DFT results

We ran DFT (PBE) on 2H-ZnS (+1% equibiaxial strain in (0001)) and found that its volume is 20.5 Å³/atom. In the lab, unstrained ZnS (P63mc) shows a volume of 19.81 Å³/atom (diffraction).

When SiO2 (space group #20) (under uniaxial strain of +3% in the [001] direction) is calculated with DFT (r2SCAN), the volume is 15.4 Å³/atom. As measured, unstrained SiO2 (C2221) has a volume of 15.08 Å³/atom (diffraction).